Simulation summary

According to r²SCAN, Al1 Mo1 Ta1 Ti1 (F4̄3m) (remark: without LO-TO splitting) has a highest optical phonon frequency at Γ of 332 cm-1.
At the HISS level, In1 Re1 (P6/mmm) (lattice parameters set to MnIn values) shows a mean density of states in a window of roughly ±0.2 eV centred on EF of 0.362 states/eV per atom.
At the HSE06 level, Al1 In1 N4 Sc2 (P4mm) shows a theoretical minimum direct band gap of 1.475 eV.
At the optB86b-vdW level, TiVRu2Si4 (P4/mmm) (on the lattice of TiVNi2Si4) shows a mean density of states in a window of roughly ±0.2 eV centred on EF of 0.725 states/eV per atom, an electron spin polarization in an energy window around EF of 8.34 % and a maximum spin magnetic moment on a single atom of 0.512 Bohr magnetons.
As measured, N4 W1 Zn3 (Pmn21) has a band gap of 4.0 eV (powder, diffuse reflectance). At the HISS level, N4 W1 Zn3 (I4̄2m) shows a theoretical energy gap of 4.00 eV.
At the OFR2 level, As1 La1 Pt1 (I4₁md) shows a formation energy per atom of -1.38 eV per atom.
According to rMS-RPBEl, As1 Mg1 Sb1 (I2₁2₁2₁) has a V/N of 27.9 Å³/atom.
According to PET-OMat-S (machine-learned potential), Co1 Mn2 Zn1 (P4mm) (-1.5% (100) biaxial strain) has a lowest zone-centre optic mode frequency (negative when imaginary) of 177.8 cm-1.
At the PBEsol level, Al1 Au8 (I4/mmm) (remark: doubtful) shows a mean density of states in a window of roughly ±0.2 eV centred on EF of 0.336 states/eV per atom.
At the r²SCAN level, Ca4 Ga4 O13 Sc2 (I4̄2m) shows a highest Γ-point phonon frequency of the simulation cell of 735.0 cm-1 and a ΔE_mix vs. I4̄3m Ca₄Sc₆O₁₃ and I4̄3m Ca₄Ga₆O₁₃ of 4.807 meV atom⁻¹.
At the r2SCAN+SOC level, ScPdAuSn (F-43m) shows a mean density of states in a window of roughly ±0.2 eV centred on EF of 0.379 states/eV per atom and an average band velocity magnitude at EF of 6.603 10⁵ m/s.
At the SCAN+rVV10 level, Sc1 Si2 (Cmcm) shows a mean density of states in a window of roughly ±0.2 eV centred on EF of 0.354 states/eV per atom.
According to PBEsol, Ge1 Mo2 Si3 (Amm2) has a bulk modulus B of 209 GPa.
According to rVV10, Hf1 S3 Se5 V3 (Pm) (lattice parameters set to HfPt₃S₃Se₅ values) has a mean density of states in a window of roughly ±0.4 eV centred on EF of 0.698 states/eV per atom, an electron spin polarization in an energy window around EF of 73.96 % and a maximum spin magnetic moment on a single atom of 1.315 Bohr magnetons.
According to PBEsol, sphalerite ZnTe (uniaxially strained by +0.5% along [111]) has an E_strain of 0.173 meV atom⁻¹ and a stress along the uniaxial loading direction (positive for tension) of 0.398 GPa.
According to HSE06, As1 B2 P1 (P4̄m2) (uniaxially strained by -3.6% along [100]) has a theoretical minimum direct band gap of 1.599 eV.
According to HSE06, Ag1 Au1 Hf8 Rh2 (I4/mmm) (-1% (110) biaxial strain) has a V/N of 19.5 Å³/atom.
According to r2SCAN+rVV10, Hg1 Mg2 Te6 Zn3 (P3m1) has an average electron effective mass of 0.10 mₑ.
According to HSE06, Bi1 Ga1 In1 N1 (P3m1) (remark: without LO-TO splitting) has a highest optical phonon frequency at Γ of 587 cm-1.
At the PET-OMat-S (machine-learned potential) level, Cd1 Pb2 S3 (P3̄m1) shows a bulk modulus B of 57 GPa.
At the BEEF-vdW level, C2 Hf4 S1 Si1 (P6̄m2) shows a formation energy per atom of -1.07 eV per atom.
According to HSE06, Co1 Mo2 Ta3 (P4/mmm) has an elastic stiffness c33 of 420.5 GPa, an elastic stiffness c44 of 31.37 GPa, a Poisson's ratio (Voigt–Reuss–Hill average) of 0.378, a polycrystalline P-wave velocity of 4.817 km/s, a S-wave velocity of the polycrystalline material of 2.132 km/s and a θD from the mean sound velocity of 285.7 K.
According to PBEsol, Al2 C4 Nb5 Ti1 (P3m1) has a mean density of states in a window of roughly ±0.4 eV centred on EF of 0.316 states/eV per atom, a Voigt–Reuss–Hill shear modulus of 143.2 GPa, an E_Hill of 347.4 GPa, an elastic stiffness c11 of 397.3 GPa, an elastic stiffness c12 of 97.09 GPa and an elastic stiffness c13 of 124.5 GPa.
At the r²SCAN level, Cu2 K1 O2 Rb1 (Amm2) shows a V/N of 22.5 Å³/atom.
According to HSEsol, Ca2 Ge1 Si1 Zn2 (C2/m) has a V/N of 21.0 Å³/atom.
According to HSE06, As2 In6 N3 P1 (P31m) has a mean density of states in a window of roughly ±0.4 eV centred on EF of 0.098 states/eV per atom.
According to PET-OMat-S+D3(BJ) (machine-learned potential), cubic antiperovskite Ca₃SnO (+0.75% (110) biaxial strain) (remark: without LO-TO splitting) has a highest optical phonon frequency at Γ of 299 cm-1.
At the LDA (VWN) level, As1 Te2 Y3 (P3̄m1) shows a theoretical energy gap of 0.00 eV.
According to LDA, Ir1 N2 (P2₁/c) (remark: without LO-TO splitting) has a highest optical phonon frequency at Γ of 912 cm-1.
At the DD-PBE0+SOC level, F6 Li1 Nb1 (C2/m) shows a theoretical energy gap of 10.81 eV.
According to HISS, In3 Pd2 (P3̄m1) (uniaxially strained by +2% along [112̄0]) has a lowest zone-centre optic mode frequency (negative when imaginary) of 87.47 cm-1.
According to MS2, MgAuGa (F-43m) has a theoretical energy gap of 0.00 eV.